Computed values

* TlFeO(OH)3 (P1): r2SCAN+U+rVV10 volume 11.2 Å³ per atom
* AlB2-type lutetium diboride (P6/mmm): PBE volume 11.2 Å³ per atom [expt.: volume 11.26 Å³/atom (diffraction)]
* Mg2FeGa3S8 (Imm2): r²SCAN volume 19.0 Å³ per atom
* Cs3As (Cmcm): r²SCAN volume 43.9 Å³ per atom [expt.: Cs3As (P63cm): volume 46.77 Å³/atom (293 K, diffraction)]
* Ag3NiF6 (Pmma): r2SCAN+U volume 14.2 Å³ per atom
* CaCuScS3 (P2_1/m): HSEsol volume 20.1 Å³ per atom
* MnIrP (F-43m): r²SCAN volume 14.2 Å³ per atom
* Cs2HgPtCl6 (I4/mmm): r²SCAN volume 30.8 Å³ per atom
* vacancy-ordered double perovskite cesium hexachlorotellurate(IV) (Fm-3m): PBE volume 35.5 Å³ per atom [expt.: volume 31.65 Å³/atom (diffraction)]
* ordered Rb0.5K0.5F2 (P4/nbm): PBE0 volume 18.4 Å³ per atom
* CaFe11O16 (P-4m2): HSE06 volume 11.0 Å³ per atom
* (PH4)(PF3)2(PO2F2) (P2): r2SCAN+rVV10 volume 15.0 Å³ per atom
* palladous chloride (Imma): r2SCAN+rVV10 volume 22.5 Å³ per atom [expt.: PdCl2 (Pnnm): volume 23.33 Å³/atom (diffraction)]
* Mn3FeAs2 (P-4m2): r²SCAN volume 15.1 Å³ per atom
* ReO3 (Pnna): PBE volume 14.1 Å³ per atom [expt.: ReO3 (Pm-3m): volume 13.02 Å³/atom (diffraction)]
* ordered Sr0.5Ca0.5Se (I4_1/amd): HSE06 volume 28.6 Å³ per atom
* CsBaZrF7 (Cmcm): r²SCAN volume 20.5 Å³ per atom
* BeBP2 (I-42d): r²SCAN volume 13.3 Å³ per atom
* sodium borofluoride (F-43m): PBE volume 16.3 Å³ per atom [expt.: NaBF4 (Cmcm): volume 12.11 Å³/atom (diffraction)]
* HfBeZn (Immm): r2SCAN+rVV10 volume 14.7 Å³ per atom
* NiMn2(BO3)2 (Pnnm): r2SCAN+U volume 10.1 Å³ per atom
* B2 osmium monosilicide: PBE volume 12.9 Å³ per atom [expt.: OsSi (P213): volume 13.22 Å³/atom (diffraction)]
* ScRuB4 (Cmmm): PBE volume 9.5 Å³ per atom
* Co3MnF12 (P-1): r2SCAN+U volume 12.1 Å³ per atom
* BaNiCrF7 (Imma): PBE volume 15.3 Å³ per atom
* barium orthoborate (C2/c): PBEsol volume 15.9 Å³ per atom
* Sr3BrCl2F3 (Pmmn): PBE volume 21.2 Å³ per atom
* Ni3Te2 (P21/m): r2SCAN+rVV10 volume 17.0 Å³ per atom [expt.: volume 17.41 Å³/atom (diffraction)]
* Na2PO3 (P-31m): r²SCAN volume 11.9 Å³ per atom
* ZrZnBi (P4/nmm): r²SCAN volume 23.0 Å³ per atom
* antiperovskite Sc3InB (Pm-3m): PBE volume 20.6 Å³ per atom [expt.: volume 18.96 Å³/atom (diffraction)]
* bismuth(III) chloride (Pnma): r2SCAN+rVV10 volume 26.0 Å³ per atom [expt.: BiCl3 (Pna21): volume 27.58 Å³/atom (diffraction)]